Calculated properties

Calculations on In3Rh2Zr3 (space group #189) with WC yield a computed band gap Eg of 0.00 eV.
Calculations on RbKAuAs (space group Amm2) with r²SCAN+D3(BJ) yield a ΔHf of -0.61 eV per atom.
When unstrained BaO3Ti (perovskite) is measured, the band gap is 3.4 eV (thermal gap (electron-hole ionisation enthalpy), extrapolated to 0 K). With HISS, we obtain for rhombohedral BaO3Ti (+0.8% (11-20) biaxial strain) a computed band gap Eg of 4.74 eV.
With HSE, we obtain for AlKS3 (space group #36) a computed minimum vertical band gap of 1.130 eV.
Calculations on CaAuAs (space group P63mc) with rSCAN yield a volume per atom of 22.5 Å3/atom.
With r²SCAN+D3(BJ)-ATM, we obtain for Be2N3P (space group #36) (under uniaxial strain of -0.75% in the [001] direction) (remark: without LO-TO splitting) a top zone-centre optical mode of 1036 cm-1.
Calculations on Co5Ti (space group #189) with mBEEF (remark: doubtful) yield a mean density of states in a window of roughly ±0.2 eV centred on EF of 0.866 states/eV per atom, a spin polarization P close to the Fermi level of -57.82 % and a largest single-site spin moment (m_max) of 1.541 μB.
With vdW-DF-cx, we obtain for L12 Ni3Sn (remark: without LO-TO splitting) a top zone-centre optical mode of 262 cm-1.
In experiments on O4ScV (zircon, I41/amd), the bulk modulus is 178 GPa (300 K, high-pressure powder XRD). With HSE, we obtain for O4ScV (space group #63) a K0 of 93 GPa.
Calculations on K2NiF4-type Ba2O4Sn ([001], [100] shear strain component = +1.5%) with GGA-PBEsol yield an energy relative to the unstrained structure of 0.487 meV per atom and a shear stress of 0.642 GPa.
Calculations on CuAl2AsSe2 (space group I-4m2) with GGA-PBEsol yield a min. optical phonon freq. at Γ (imag. as negative) of 59.99 cm-1.
Calculations on In2SbTe (space group #123) with HISS yield a mean density of states in a window of roughly ±0.2 eV centred on EF of 0.262 states/eV per atom, a Fermi-surface average of vF of 11.32 10⁵ m/s, a G_Hill of 29.18 GPa, a Hill-averaged Young's modulus of 74.59 GPa, an elastic tensor component C11 of 88.49 GPa and an elastic tensor component C12 of 51.30 GPa.
With LDA, we obtain for C40 CrSi2 (-3% (0001) biaxial strain) a min. optical phonon freq. at Γ (imag. as negative) of 216.6 cm-1.
Calculations on Cd2Hg2SeTe3 (space group P3m1) with vdW-DF3-opt1 yield a volume per atom of 33.0 Å3/atom.
With r²SCAN+D3(BJ), we obtain for HfSe2Te2Zr (space group #164) (-1% (0001) biaxial strain) a min. optical phonon freq. at Γ (imag. as negative) of 21.77 cm-1.
With HISS, we obtain for AlCo2Cu (space group #139) (remark: doubtful: the cell isn't fully relaxed) a min. optical phonon freq. at Γ (imag. as negative) of -439.0 cm-1.